First-principles data

harmonic transition-state theory on rev-vdW-DF2 run on SiClN(CH3)2* → N(CH3)2* + SiCl* on the Si-terminated TiSi(210) surface (b < c < a) (remark: this method missed its lab check on barriers; the saddle has no imaginary mode on a rigid slab) finished: decadic logarithm of the forward rate coefficient in s⁻¹ at 200 °C = 3.2, decadic logarithm of the forward rate coefficient in s⁻¹ at 300 °C = 5.1, decadic logarithm of the forward rate coefficient in s⁻¹ at 400 °C = 6.4, log10 of the backward rate constant in site⁻¹ s⁻¹ at 300 °C and unit coverages = 9.3
scalar-relativistic r2SCAN run on an isolated pair of neutral B and Ba atoms, lowest electronic state found, head-on collision, by centre-of-mass energy (remark: not checked against measurements) finished: r_min(E = 1 eV) = 1.778 Å, r_min(E = 3 eV) = 1.647 Å, r_min(E = 10 eV) = 1.419 Å, r_min(E = 30 eV) = 1.172 Å, r_min(E = 100 eV) = 0.884 Å, r_min(E = 300 eV) = 0.634 Å
HSE06 on r2SCAN geometries run on amorphous In-Ga-Zn oxide (In:Ga:Zn = 2:2:1), O atom (bonded to 1 In and 2 Zn at 1.94 to 2.04 Å), defect-free, quenched sample 8 (remark: such values missed their lab check; a learned potential made the glass) finished: ¹⁷O QCC (C_Q) = 4.90 MHz
r2SCAN + T-matrix and Boltzmann transport run on wurtzite AlN (P63mc), interstitial As, charge -1, no free-carrier scattering, 1e20 defects/cm³, averaged over directions (remark: this method missed its lab check on dopants that give free carriers; the defect's scattering is probably a little low; rough, as an atom is too loosely held to be harmonic) finished: suppression of the phonon thermal conductivity at 300 K = 80 %, excess thermal resistivity at 300 K = 12 m K/kW
transition-state theory on optB88-vdW//r2SCAN+rVV10 run on bare Ru(0001) surface, reaction [C2H2N3]H* + HfCp(NMe2)3 → [C2H2N3]Hf(C5H5)(NMe2)2* + HNMe2 (HfCp(NMe2)3 = (cyclopentadienyl)tris(dimethylamido)hafnium) at a full inhibitor layer of 1,2,4-triazole (bound by triazole → C2H3N3*; 3.8 per nm²), less one molecule per cell,, 1.57 nm² cell, gas at 10 Pa (remark: not checked against measurements; an unconfirmed saddle; with estimated vibrations) finished: Arrhenius activation energy of the reaction from the adsorbed state at 250 °C = 0.48 eV, log10 of the rate constant from the adsorbed state in s⁻¹ at 250 °C = 3.7, common logarithm of the rate coefficient for the reverse process (per second) at 250 °C = 6.9, log10 of the reactive uptake coefficient at 250 °C = -4.0
r2SCAN+rVV10 run on hydroxylated MgO(111) with 13.1 bridging OH/nm², plus 2.2 adsorbed HF/nm², reaction HF(g) → HF(surface, split or whole), 0.92 nm² cell (remark: not checked against measurements; a rebuilt layer, which a real surface needn't reach) finished: avg. reaction energy, zero to current coverage = -1.54 eV, mean differential reaction energy over the coverage step from 1.1 per nm² to this coverage = -1.53 eV
optB88-vdW//rev-vdW-DF2 run on elementary step CH3CHC* → CH3CC* + H* at the Al/Co-terminated (110) surface of CoAl (remark: the same calculation in rev-vdW-DF2 missed its lab check) finished: reaction barrier measured from the adsorbed reactant = 0.80 eV
LAK on r2SCAN geometries run on a-InGaZnO4 (cooling rate 270 K/ps), Zn atom (bonded to 6 O at 1.98 to 2.42 Å), defect-free, quenched sample 7 (remark: such values missed their lab check; a learned potential made the glass) finished: zinc-67 quadrupolar coupling C_Q = -22.7 MHz
r2SCAN + defect scattering theory run on CuAl2 intermetallic (I4/mcm), Mo atom occupying an Al lattice site (remark: not checked against measurements) finished: Δρ_0,avg/c in the dilute limit = 19.2 μΩ cm per at.%, specific residual resistivity along the a axis (dilute limit) = 20.6 μΩ cm per at.%, specific residual resistivity along the c axis (dilute limit) = 16.4 μΩ cm per at.%
r2SCAN+rVV10 run on AlMeCl2 adsorbed on bare Ir(111), coverage 0.98 per nm², intact (remark: this method missed its lab check; counts from the monomer, though the vapour can be largely dimers) finished: E_slab+ads − E_slab − E_ads,free = -2.33 eV
scalar-relativistic PBE0 run on an isolated pair of neutral V and Ru atoms, lowest electronic state found, relative to the separate atoms (remark: not checked against measurements) finished: interatomic potential at 0.6 Å = 951.9 eV, interatomic potential at 0.7 Å = 525.5 eV, interatomic potential at 0.8 Å = 291.7 eV, interatomic potential at 0.9 Å = 166.2 eV, interatomic potential at 1 Å = 96.03 eV, interatomic potential at 1.1 Å = 55.04 eV
r²SCAN run on S-substituted InAs (F-43m, As-site dopant fraction 6.25%, dopant concentration 1.1×10²¹ cm⁻³), periodic array of neutral dopants, at the undoped r2SCAN+rVV10 lattice, no spin-orbit coupling (remark: not checked against measurements) finished: electron–dopant coupling strength (RMS matrix element × cell volume, Δk = 1.03 Å⁻¹, 1.19 eV from the CB edge) = 50 eV Å³
optB88-vdW//rev-vdW-DF2 run on IrSi (Pnma), (201) surface, outer planes as cut: IrSi/IrSi/Ir/Si at depths of 0.0/1.0/1.2/1.6 Å, axes: 5.6 × 3.3 × 6.3 Å (remark: not checked against measurements) finished: WF = 5.12 eV [experiment: IrSi (Pnma): work function = 5.08 eV (photoemission in UHV)]
ωB97X-D3(BJ) run on gaseous Hf(N(CH3)2)I3 finished: net dipole moment = 3.38 D
optB88-vdW//r2SCAN+rVV10 run on bare W(110) surface, reaction [C5H14NSi]* + Si2Cl6 → Cl* + [C5H14NSi]Si(SiCl3)Cl2* at a full inhibitor layer of (dimethylamino)trimethylsilane (bound by SiMe3(NMe2) → SiC5H14N* + ½ H2; 2.0 per nm²), 1.48 nm² cell (remark: not checked against measurements) finished: energy of the adsorbed products relative to the separated reactants = -0.29 eV
ωB97X-D3(BJ) run on gaseous FeOCl⁺, quintet, cation of: chlorooxoiron finished: Fe–O interatomic distance = 1.558 Å, Fe–Cl interatomic distance = 2.023 Å, bond angle ∠(Cl–Fe–O) = 108 degrees
LAK on r2SCAN geometries run on amorphous form of In2O3, In atom (bonded to 6 O; 3.40 Å from the defect) at interstitial H (charge -1; as H on metal; nearest metals In at 1.8 Å, In at 2.0 Å, In at 2.2 Å, In at 3.0 Å and In at 3.4 Å) (remark: such values missed their lab check, which had only other elements; a learned potential made the glass; usually not the lowest form at this charge; includes a lasting rearrangement of the glass) finished: ¹¹⁵In C_Q = -154 MHz
r2SCAN-D4//ωB97X-D3(BJ) run on reaction Mg(O2CH)2(g) → Mg(O2CH)(g) + O2CH(g) (remark: not checked against measurements) finished: BDE(0 K) = 5.27 eV
r2SCAN+rVV10 run on free-standing (-111) slab of monoclinic (P21/c) Hf0.5Zr0.5O2 with 5 cation layers, Hf and Zr in alternate planes, with 1 H2O taken up on each face per 44 Å² cell (remark: this method missed its lab check) finished: γ_surf (mean of both faces, relative to the crystal and free H2O at 0 K) = 0.83 J m-2, E_ads per H2O on the clean slab (negative if exothermic) = -1.653 eV
scalar-relativistic ωB97M-V run on two-atom system of uncharged H and Rb in free space, lowest electronic state found, spin-unrestricted (remark: unlike r2SCAN's) finished: twice the total spin projection (2S_z) at 0.7 Å = 0.00
r2SCAN ΔSCF on r2SCAN+rVV10 geometries run on uncovered (111) face of CoSi2 with a terminal silicon–cobalt–silicon trilayer, F atom (bonded to Si of the surface; one of 2 alike) of reacted XeF2 (split into Xe (with no bond to the surface) and 2 × F (on Si)), coverage 0.91 per nm² (remark: its lab check passed, but had no case like this; other products may be lower) finished: F 1s XPS peak position on a Fermi-referenced binding-energy scale calibrated with one measured line = 684.61 eV
r2SCAN + Boltzmann transport with a constant mean free path run on NbOsTe4 (Pmn21), r2SCAN structure, axes a < b < c (remark: this method missed its lab check; without dispersion, so weakly bound layers or chains may lie too far apart; so anisotropic that a polycrystal's value can lie far from the mean) finished: ordinary R_H (B ∥ a, B → 0, 295 K) = 31.0 ×10⁻¹⁰ m³/C, ordinary R_H at 295 K (H ∥ b, low-field limit, negative if electron-like) = 12.8 ×10⁻¹⁰ m³/C, ordinary Hall coefficient R_0 in the low-field limit (T = 295 K, H ∥ c, negative for electrons) = 15.3 ×10⁻¹⁰ m³/C, orientationally averaged weak-field ordinary Hall coefficient at 295 K = 19.7 ×10⁻¹⁰ m³/C
harmonic transition-state theory on optB88-vdW//rev-vdW-DF2 run on the reaction SiH2Br* → SiH2* + Br* on Mo(321) (remark: the same calculation in rev-vdW-DF2 missed its lab check on barriers) finished: decadic logarithm of the forward rate coefficient in s⁻¹ at 200 °C = 10.9, decadic logarithm of the forward rate coefficient in s⁻¹ at 300 °C = 11.2, decadic logarithm of the forward rate coefficient in s⁻¹ at 400 °C = 11.4, log10 of the backward rate constant in site⁻¹ s⁻¹ at 300 °C and unit coverages = -1.1
r2SCAN+rVV10 run on polar orthorhombic (Pca21) Hf0.5Zr0.5O2 with Mg on 3.12% of the cation sites and compensating vacancies on 1.56% of the O sites, (001) film at -1% biaxial strain, one quasi-random Zr16Hf15MgO63 cell finished: average Bader charge of Mg = 1.77 e, average Bader charge of Hf = 2.72 e, average Bader charge of Zr = 2.69 e, average Bader charge of O = -1.36 e
r²SCAN run on a-InGaZnO (In:Ga:Zn = 2:1:1), O atom (bonded to 1 In, 1 Ga and 1 Zn; 3.24 Å from the defect) at an O vacancy (charge +2; the missing O was bonded to 1 In and 2 Ga; nearest metals Ga at 2.3 Å, In at 2.5 Å, Ga at 2.6 Å, In at 3.1 Å and In at 3.6 Å) (remark: such values missed their lab check; a learned potential made the glass) finished: ¹⁷O QCC (C_Q) = 4.74 MHz, electric-field-gradient (EFG) asymmetry η = 0.69
transition-state theory on r2SCAN+rVV10 run on Si(100)-(2×1), with one H on each dimer atom, reaction Si-H* + MoCl5 → Si-MoCl4* + HCl at a full inhibitor layer of butylphosphonic acid (bound by BuPO3H2 + H* → PC4H10O3* + H2; 5.1 per nm²), less one molecule per cell,, 1.18 nm² cell, gas at 10 Pa (remark: not checked against measurements; a higher saddle may lie on the way; an unconfirmed saddle; with estimated vibrations) finished: log10(A / s⁻¹) for the reaction from the adsorbed state at 400 °C = 12.7, log10 of the rate constant from the adsorbed state in s⁻¹ at 400 °C = -8.8
rev-vdW-DF2//r2SCAN+rVV10 run on bare Cu(111) surface, bis(cyclopentadienyl)cobalt adsorbed on a full inhibitor layer of acetic acid (bound by AcOH → C2H3O2* + ½ H2; 6.7 per nm²), 1.48 nm² cell (remark: not checked against measurements) finished: molecular E_ads, negative for exothermic adsorption = -0.44 eV
HSE06 on r2SCAN geometries run on amorphous In-Ga-Zn oxide (In:Ga:Zn = 3:1:2), O atom (bonded to 3 In and 1 Zn; 3.39 Å from the defect) at an O vacancy (charge 0; the missing O was bonded to 1 In, 1 Ga and 2 Zn; nearest metals Ga at 1.7 Å, Zn at 1.8 Å, Zn at 1.9 Å, In at 2.6 Å and Ga at 3.3 Å) (remark: such values missed their lab check; a learned potential made the glass) finished: ¹⁷O QCC (C_Q) = -2.64 MHz
rev-vdW-DF2 run on parallel bilayer of Bi2Se3 on InSe in AbbA BcAbC stacking, sites lettered from the bottom, anions in capitals, strained to a common lattice (remark: not checked against measurements; sensitive to the choice of valence shells) finished: interlayer spacing d (between the facing atomic planes) = 2.895 Å
r2SCAN+rVV10 run on MoCl5 adsorbed on a bare Cu2O(111) slab, coverage 0.81 per nm², intact (remark: partly dissociated, with a bond stretched by over 18%; the gap nearly closes, so it's sensitive to the cell and method; distant slab atoms move, so it may depend on the cell's size; the surface is metastable, as it has a lower form; at best metastable, as a reacted form is lower in r2SCAN+rVV10) finished: shortest adsorbate–surface Cl–Cu distance = 2.13 Å, shortest adsorbate–surface Mo–O distance = 2.00 Å, largest-magnitude change in Mo-Cl bond length on adsorption (signed) = 0.583 Å
ωB97M-V/SMD//B3LYP-D4 run on aqueous Si(GeH3)2(OH)-GeH3 + OH⁻ reaction (Si–Ge cleavage, SiGe cluster model), 3 further explicit waters, etchant at 1 mol/L, associative path (remark: this method missed its lab check) finished: relative Gibbs energy of the pre-reactive complex (25 °C, separated reactants as zero) = -16.0 kJ/mol, ΔG_TS1 relative to the sum of the isolated reactants (Si–O bond making, T = 25 °C) = 42.9 kJ/mol, G_rel of the 1st intermediate (adduct, T = 25 °C, referenced to separated reactants) = 9.4 kJ/mol, ΔG of TS2 vs. separated reactants (Si–Ge cleavage, 25 °C) = 12.2 kJ/mol, relative free energy of the bond-cleaved second intermediate bearing a new group on its center (25 °C, sum of isolated reactants set to zero) = -21.7 kJ/mol, ΔG‡ for H transfer via TS3 measured from the separated reactants at 25 °C = -8.3 kJ/mol
B3LYP-D4/C-PCM with 12 explicit outer waters run on [Zn(HPO4)(H2O)5] species in an aqueous medium, octahedral, singlet, ligand bound by 1 phosphoryl O, protonated at phosphoryl O; ligand, in any protonation state: phosphate finished: mean Zn–O_phosphoryl distance = 2.066 Å, mean zinc–oxygen distance for inner-sphere water ligands = 2.165 Å, total number of HBs donated to the outer solvating waters = 9, number of H-bonds accepted from outer-shell waters = 9